Computed values

- CrInCN (P4/mmm, No. 123): AM05 average volume per atom 11 Å^3/atom
- In3Au3N2Sb2 (P4mm, No. 99), using the Au3In3N2Bi2 cell parameters: PBE DOS within ~0.2 eV of EF 0.471 states/eV per atom
- KAlF4 (I-4m2): PET-MAD-S 1.6 (machine-learned potential) ΔEf -3.5 eV per atom
- TaTiWMo (Pmmn): r2SCAN lattice parameter a 3.214 Å, b lattice parameter 4.578 Å, unit cell dimension c 8.910 Å, mass per unit volume 12.88 g/cm^3, nearest-neighbor distance averaged over all atoms 2.711 Å, shortest center-to-vertex distance in the Ta coordination polyhedron 2.740 Å
- BiMnNa (P4/nmm, No. 129), +1.5% biaxial strain in (110), no Poisson relaxation: TASK me* 1.30 m_0
- 3R-NbSe2, (0001) plane strained biaxially by -4.5%: optB88-vdW DOS within ~0.2 eV of EF 0.890 states/eV per atom, mean Fermi velocity ⟨vF⟩ 2.487 10⁵ m/s, energy relative to the unstrained structure 54.61 meV per atom, avg. in-plane stress (+ = tension) -9.020 GPa
- Pt2NbSe3S3, 2D slab: LDA computed bandgap 0.0 eV
- alpha-SnO, (001) plane strained biaxially by +1.5%: PBEsol+D3(BJ) (remark: without LO-TO splitting) highest Γ-point phonon frequency 452 cm⁻¹
- Ba4ZrMn3O12 (R-3m): PBE+U largest local magnetic moment (spin contribution) 3.030 Bohr magnetons
- rock-salt InP (Fm-3m, No. 225): PBE average volume per atom 21 Å^3/atom; vs lab value: InP (F-43m): volume = 25.03 Å³/atom (diffraction)
- In2Sr (P63/mmc, No. 194), under uniaxial strain of -1% in the [1-100] direction: PET-OMAD-S (machine-learned potential) energy relative to the unstrained structure 0.512 meV per atom, longitudinal stress in uniaxial tension (+) or compression (−) -0.587 GPa
- GaSb: PBE average volume per atom 30 Å^3/atom
- GaNaSeTe (P4mm, No. 99): optB86b-vdW (remark: doubtful: it includes the strain energy of another functional's geometry) ΔEf -0.4 eV per atom
- Fe4HgCaO8 (R3m, No. 160): PBE ΔEf -1.3 eV per atom
- FeCo2Au4 (R-3m): PBEsol mass per unit volume 15.57 g/cm^3, nearest-neighbor distance averaged over all atoms 2.671 Å, lattice parameter a 2.771 Å, unit cell dimension c 46.26 Å, average Au-site bond length (12 nearest neighbors) 2.763 Å
- CoCu3 (Pmm2, No. 25): LDA DOS within ~0.2 eV of EF 0.842 states/eV per atom, mean Fermi velocity ⟨vF⟩ 2.905 10⁵ m/s, spin polarization near EF -51.86 %, largest local magnetic moment (spin contribution) 1.337 Bohr magnetons
- ZnHg4S2Te3 (R3m, No. 160): PBE ΔEf -0.2 eV per atom
- Mo2W2S3Te5 (Pm, No. 6), under uniaxial strain of +1.5% in the [100] direction: HSE06@PBE computed bandgap 1.1 eV
- TiSi3C4 (P3m1, No. 156): PBEsol lattice parameter a 3.127 Å, unit cell dimension c 20.76 Å, mass per unit volume 3.403 g/cm^3, nearest-neighbor distance averaged over all atoms 1.912 Å
- NbGeCSi (P3m1): PBEsol mass per unit volume 5.294 g/cm^3, nearest-neighbor distance averaged over all atoms 2.080 Å, lattice parameter a 3.667 Å, unit cell dimension c 5.538 Å, average Nb-site bond length (3 nearest neighbors) 2.123 Å
- AlAgC2O6 (R-3, No. 148): MACE-MPA-0 (machine-learned potential) average volume per atom 11 Å^3/atom
- GaAlIn2O6 (R3, No. 146), (0001) plane strained biaxially by +2.4%: r²SCAN0 computed bandgap 4.6 eV
- Al2TeSe (R3m): LDA directional harmonic mean hole mass ⟨1/mh*⟩⁻¹ 0.307 m_0, isotropic shear modulus μ (Hill approximation) 16.76 GPa, E_Hill 42.11 GPa, elastic stiffness coefficient c11 86.91 GPa, elastic stiffness coefficient c12 22.41 GPa
- GaAuScEr (F-43m, No. 216): PBEsol ΔEf -0.7 eV per atom